DFT results

Formula & Space group & System & observed & Functional & Remark & Result \\
\hline
WMoIr3Al7 & P312 & - & - & PBE & - & ρ 9.677 g/cm³; mean nearest-neighbor separation 2.651 angstrom; length of lattice vector a 4.953 angstrom; cell parameter along the c axis 8.443 angstrom; ⟨d⟩ from the Ir site to its 12 NNs 2.763 angstrom \\
Ag$_{9}$InSn$_{2}$ & No. 187 & - & - & PBEsol & - & density of states within about 0.4 eV of the Fermi energy 0.315 states/eV per atom \\
PbZr$_{3}$O$_{4}$F$_{6}$ & No. 225 & 8 GPa & - & r2SCAN & without LO-TO splitting & highest optical phonon frequency at Γ 691 cm⁻¹ \\
FeSb3 & Im-3 & +1.5% shear strain between [110] and [001] & - & PBEsol & - & mean nearest-neighbor separation 2.509 angstrom; minimum first-shell distance around Sb 2.507 angstrom; longest Sb–neighbour distance in the first coordination sphere 2.516 angstrom \\
Ba2Sr2V2O9 & P63/m & - & - & PBE+U & - & maximum local spin moment 0.000 μ_B \\
Mg$_{2}$ZnO$_{3}$ & No. 164 & +1.6% uniaxial strain parallel to [0001] & - & r2SCAN+D4 & - & softest optical mode frequency at q = 0 (negative if unstable) 136.8 cm⁻¹; average high-frequency dielectric constant 3.460; polarization-averaged long-wavelength refractive index 1.860; birefringence n$_{∥}$ − n$_{⊥}$ relative to the optic axis -0.006 \\
ordered Ba$_{0.5}$Ca$_{0.5}$ZrO$_{3}$ & No. 44 & - & - & PBE & - & calculated E$_{g}$ 3.7 eV \\
wurtzite InSb & P63mc & +0.8% uniaxial strain along [1-100] & unstrained InSb (F-43m): highest zone-centre phonon = 179.5 cm⁻¹ (300 K, THz-TDS and far-FTIR reflectivity) & PBE+D3 & without LO-TO splitting & highest optical phonon frequency at Γ 174 cm⁻¹ \\